Simulation summary

ZrMoN$_{2}$ (zirconium molybdenum nitride) (No. 164); DFT-r2SCAN (remark: doubtful); average DOS within approximately ±0.2 eV of the Fermi level 0.291 states/eV per atom
GaBAsSb (No. 156); DFT-PBE; average DOS within approximately ±0.2 eV of the Fermi level 0.376 states/eV per atom; average electron speed at the Fermi level 8.855 10⁵ m/s
TaGa3 (I4/mmm), at 3 GPa; DFT-PBE; average DOS within approximately ±0.2 eV of the Fermi level 0.195 states/eV per atom; direction-averaged ρλ 38.31 10⁻¹⁶ Ω m²; ρ$_{0}$ × λ (∥ c) 33.20 10⁻¹⁶ Ω m²
delta2-MoN, (0001) plane strained biaxially by -0.5%; DFT-r2SCAN; average DOS within approximately ±0.2 eV of the Fermi level 0.438 states/eV per atom; average electron speed at the Fermi level 7.375 10⁵ m/s
Co$_{2}$OS (No. 187), at a pressure of 2.5 GPa; DFT-PBEsol (remark: doubtful); average DOS within approximately ±0.2 eV of the Fermi level 0.599 states/eV per atom
FeTi2S2Se2 (C2/m); DFT-PBEsol; average DOS within approximately ±0.2 eV of the Fermi level 0.557 states/eV per atom
SiSb (No. 187); DFT (LDA); average DOS within approximately ±0.2 eV of the Fermi level 0.558 states/eV per atom
TaNb$_{4}$N$_{5}$ (tantalum niobium nitride) (No. 38), (001) plane strained biaxially by -1.6%; DFT (LDA); average DOS within approximately ±0.2 eV of the Fermi level 0.114 states/eV per atom
B2 AuZn; WC; average DOS within approximately ±0.2 eV of the Fermi level 0.234 states/eV per atom; average electron speed at the Fermi level 15.24 10⁵ m/s; polycrystalline shear modulus in the Voigt-Reuss-Hill approximation 24.94 GPa; modulus of elasticity (Hill average) 70.67 GPa; elastic modulus C$_{11}$ 150.8 GPa; elastic modulus C$_{12}$ 137.4 GPa [measured: C11 = 147.4 GPa (single crystal, experiment), C12 = 133.9 GPa (single crystal, experiment)]
RuFeAl2 (P4/mmm), at 4 GPa; DFT-PBEsol; average DOS within approximately ±0.2 eV of the Fermi level 0.922 states/eV per atom; average electron speed at the Fermi level 3.549 10⁵ m/s; degree of spin polarisation around E$_{F}$ -44.90 %
Zr$_{2}$Si$_{3}$C$_{3}$Sn$_{2}$ (No. 156), at a pressure of 2 GPa; DFT-PBE; average DOS within approximately ±0.2 eV of the Fermi level 0.519 states/eV per atom
Fe$_{4}$PtNi$_{3}$ intermetallic (No. 12), under biaxial strain of +1.5% in the (001) plane, other dimensions fixed; DFT-PBE; average DOS within approximately ±0.2 eV of the Fermi level 0.665 states/eV per atom; degree of spin polarisation around E$_{F}$ -50.45 %; maximum local spin moment 2.780 μ_B; strain energy 6.611 meV/atom; average in-plane stress (σ$_{xx}$ + σ$_{yy}$)/2 (tensile > 0) 5.881 GPa
NiSi (nickel silicide) (No. 59), (100) plane strained biaxially by -1.2%; SCAN; average DOS within approximately ±0.2 eV of the Fermi level 0.258 states/eV per atom; average electron speed at the Fermi level 6.020 10⁵ m/s
HfTiSi4 (F222), at 7.5 GPa; DFT-r2SCAN; average DOS within approximately ±0.2 eV of the Fermi level 0.314 states/eV per atom
K$_{2}$BiNbS$_{6}$ (potassium bismuth niobium sulfide) (No. 83), at a pressure of 6 GPa; DFT-PBE (remark: doubtful); average DOS within approximately ±0.2 eV of the Fermi level 0.123 states/eV per atom
Co$_{3}$NiSi$_{4}$ (cobalt nickel silicide) (No. 146), at a pressure of 3 GPa; DFT-r2SCAN; average DOS within approximately ±0.2 eV of the Fermi level 0.371 states/eV per atom
CuSn$_{4}$As$_{3}$ (copper tin arsenide) (No. 187); PBE+D3; average DOS within approximately ±0.2 eV of the Fermi level 0.476 states/eV per atom
TiBi2AlO6 (R3); DFT-r2SCAN; average DOS within approximately ±0.2 eV of the Fermi level 0.310 states/eV per atom
MoRh intermetallic (No. 123); DFT-PBE; average DOS within approximately ±0.2 eV of the Fermi level 0.514 states/eV per atom; average electron speed at the Fermi level 7.311 10⁵ m/s
GeSi$_{3}$C$_{3}$Sn (No. 156), at a pressure of 3 GPa; GFN1-xTB (tight binding); average DOS within approximately ±0.2 eV of the Fermi level 0.114 states/eV per atom
Sr$_{2}$GaMnO$_{5}$F (No. 47); DFT-PBE (remark: not the ground state; doubtful); average DOS within approximately ±0.2 eV of the Fermi level 0.086 states/eV per atom; degree of spin polarisation around E$_{F}$ 81.82 %
fluorite-type CoSi$_{2}$ (No. 225), strained +4.5% in shear between [110] and [001]; DFT-PBEsol; average DOS within approximately ±0.2 eV of the Fermi level 0.358 states/eV per atom; average electron speed at the Fermi level 7.130 10⁵ m/s
FeCo$_{2}$Pt intermetallic (No. 25); LDA (VWN); average DOS within approximately ±0.2 eV of the Fermi level 0.978 states/eV per atom; degree of spin polarisation around E$_{F}$ -45.37 %; maximum local spin moment 2.669 μ_B
Pt$_{3}$Cu intermetallic (No. 47), +1.2% uniaxial strain parallel to [001]; DFT-PBE; average DOS within approximately ±0.2 eV of the Fermi level 1.415 states/eV per atom; average electron speed at the Fermi level 2.627 10⁵ m/s; strain energy 0.983 meV/atom
MnPtNi$_{2}$ intermetallic (No. 25), under biaxial strain of +2% in the (001) plane, other dimensions fixed; DFT (LDA); average DOS within approximately ±0.2 eV of the Fermi level 1.155 states/eV per atom; average electron speed at the Fermi level 2.293 10⁵ m/s; degree of spin polarisation around E$_{F}$ -11.82 %; maximum local spin moment 3.512 μ_B
YAl$_{3}$ intermetallic (No. 225); WC; average DOS within approximately ±0.2 eV of the Fermi level 0.595 states/eV per atom; average electron speed at the Fermi level 7.366 10⁵ m/s
GaNbSe$_{4}$ (gallium niobium selenide) (No. 10); r²SCAN+rVV10; average DOS within approximately ±0.2 eV of the Fermi level 0.291 states/eV per atom
BiSe (bismuth selenide) (No. 186); PBE+D3(BJ); average DOS within approximately ±0.2 eV of the Fermi level 0.688 states/eV per atom; energy relative to the P$\bar{3}$m1 phase 322.0 meV/atom
fcc Au; DFT-r2SCAN; average DOS within approximately ±0.2 eV of the Fermi level 0.271 states/eV per atom; average electron speed at the Fermi level 14.26 10⁵ m/s
TaNb$_{3}$C$_{2}$N$_{2}$ (No. 25); TPSS (remark: doubtful: the k-mesh, or the interpolation on it, may be too coarse); average DOS within approximately ±0.2 eV of the Fermi level 0.451 states/eV per atom
Ni$_{3}$Fe intermetallic (No. 166); DFT (LDA); average DOS within approximately ±0.2 eV of the Fermi level 1.367 states/eV per atom; average electron speed at the Fermi level 2.523 10⁵ m/s; degree of spin polarisation around E$_{F}$ -48.59 %; maximum local spin moment 2.173 μ_B [measured: Ni3Fe (phase not stated): ordered moment = 2.91 μB (for Fe)]
AgZn intermetallic (No. 227), constrained to the AgCd lattice; LDA (VWN); average DOS within approximately ±0.2 eV of the Fermi level 0.284 states/eV per atom; average electron speed at the Fermi level 12.96 10⁵ m/s